{"compound": "cubic perovskite MnTlCl3", "space_group": "Pm-3m", "system": "point defect Br_Cl, on 1 of 18 sublattice sites", "method": "PBEsol+DMFT", "largest lasting moment of a d shell in the paramagnet [μB]": 4.857, "largest instantaneous moment of a d shell [μB]": 4.871}
{"compound": "LiNbO3-type MgTiO3", "space_group": "R3c", "system": "Ge substituting for Ti, 1 in 8", "method": "DFT (r2SCAN)", "lattice constant a [Å]": 5.058, "lattice constant c [Å]": 13.65, "mean distance from the doped site to its 3 nearest neighbours [Å]": 1.848, "change in volume per atom [%]": -0.919}
{"compound": "tetragonal AlZn5Ag2", "space_group": "I4/mmm", "system": "point defect Li_Zn (next to 4 Ag, 2 Al and 6 Zn), on 1 of 20 sublattice sites", "method": "DFT-PBEsol", "density of states within about 0.4 eV of the Fermi level [states/eV per atom]": 0.278}
{"compound": "ScAl2Si", "space_group": "I-4m2", "system": "Pb substituting for Si, 11.1% Pb", "method": "hybrid DFT (HSE06)", "density of states within about 0.4 eV of the Fermi level [states/eV per atom]": 0.299}
{"compound": "tetragonal GeSe2", "space_group": "I-42d", "method": "DFT (r2SCAN)", "lattice constant a [Å]": 5.950, "lattice constant c [Å]": 9.540, "measured": "a = 5.731, c = 9.691 Å (powder X-ray diffraction)"}
{"compound": "Ti2MoPd", "space_group": "P4/mmm", "method": "DFT (r2SCAN)", "density of states within about 0.4 eV of the Fermi level [states/eV per atom]": 0.696}
{"compound": "orthorhombic ZnCd3Se2Te2", "space_group": "Pmm2", "system": "point defect Ga_Cd (site 1 of 3), on 1 of 12 sublattice sites", "method": "DFT (LDA)", "remark": "doubtful: it includes the strain energy of another functional's geometry", "substitution energy [eV]": 0.73}
{"compound": "rhombohedral Sb2STe2", "space_group": "R-3m", "system": "nanosheet, 1 layer thick", "method": "rVV10", "formation energy [eV/atom]": -0.14}
{"compound": "(100) tetragonal NiRuMo2 surface", "space_group": "I4/mmm", "system": "7.6 Å slab", "method": "DFT-PBEsol", "work function [eV]": 4.55}
{"compound": "tetragonal Ir3RuCa2Si4", "space_group": "P-4m2", "system": "point defect Y_Ca, on 1 of 8 sublattice sites", "method": "PET-MAD-S 1.6 (machine-learned potential)", "substitution energy [eV]": -0.92}
{"compound": "Sc2FePt", "space_group": "P4/mmm", "system": "(110) surface, 6.7 Å film", "method": "PBEsol+DMFT", "computed band gap [eV]": 0.00}
{"compound": "monoclinic Al6Cu2AgNi", "space_group": "Cm", "system": "point defect Ag_Al^{0} (site 3 of 6), 30 atoms per supercell, pure elements as reference", "method": "DFT-PBEsol", "formation energy [eV]": 0.10}
{"compound": "trigonal TaZrSe2Te2", "space_group": "P-3m1", "system": "point defect Te_i^{0}, 24 atoms per supercell, pure elements as reference", "method": "r2SCAN+D3(BJ)", "formation energy [eV]": 2.30}
{"compound": "(001) orthorhombic Sc3Se surface", "space_group": "Cmcm", "system": "8.5 Å slab", "method": "DFT (LDA)", "work function [eV]": 3.17}
{"compound": "triclinic HgPF6Br", "space_group": "P1", "method": "HSE06+D3", "remark": "doubtful", "hole mass (harmonic mean over directions) [m_e]": 5.367}
{"compound": "orthorhombic Ir2HfSc", "space_group": "Cmmm", "method": "DFT (r2SCAN)", "volume [Å³/atom]": 17.1}
{"compound": "Mn2GeO4", "system": "(010) surface slab, approximately 14 Å thick, with Zn on the outermost Mn sites", "method": "hybrid DFT (HSE06)", "ionization energy [eV]": 5.75}
{"compound": "tetragonal FeCoScGe2", "space_group": "I-4m2", "method": "DFT (r2SCAN)", "elastic constant C33 [GPa]": 250.0, "elastic constant C44 [GPa]": 66.45, "Poisson's ratio (Hill average)": 0.295, "longitudinal speed of sound in a polycrystal [km/s]": 5.951, "transverse speed of sound in a polycrystal [km/s]": 3.210, "elastic Debye temperature [K]": 435.9}
{"compound": "α-cristobalite GeO2", "space_group": "P41212", "system": "point defect Sb_Ge, on 1 of 8 sublattice sites", "method": "OFR2", "remark": "doubtful: it includes the strain energy of another functional's geometry", "substitution energy [eV]": 2.28}
{"compound": "(100) orthorhombic AlCr2B2 surface", "space_group": "Cmmm", "system": "4.4 Å slab", "method": "r2SCAN+rVV10", "net magnetic moment [μB/atom]": 0.73}
{"compound": "Ti5Ru3", "space_group": "P4/mmm", "system": "(110) surface, 6.5 Å film", "method": "r2SCAN+SOC", "work function [eV]": 4.38}
{"compound": "Ba4Sr4CuAg3Sb4", "space_group": "P-43m", "method": "DFT (r2SCAN)", "hole mass (harmonic mean over directions) [m_e]": 0.143, "median energy of the optical transitions [eV]": 0.956, "energy of mixing from BaSrAgSb and BaSrCuSb in the F-43m structure [meV/atom]": 0.410}
{"compound": "hexagonal VMo3Te8", "space_group": "P-6m2", "method": "DFT (LDA)", "remark": "doubtful: the moment doesn't fit the electron count, so bands are partly filled on this k-mesh", "largest spin moment on one atom [μB]": 1.180}
{"compound": "cubic Cd3MgGe2", "space_group": "Pn-3m", "method": "hybrid DFT (HSE06)", "remark": "doubtful: it includes the strain energy of another functional's geometry", "energy of mixing from Mg2Ge and Cd2Ge in the Fm-3m structure [meV/atom]": -2.157}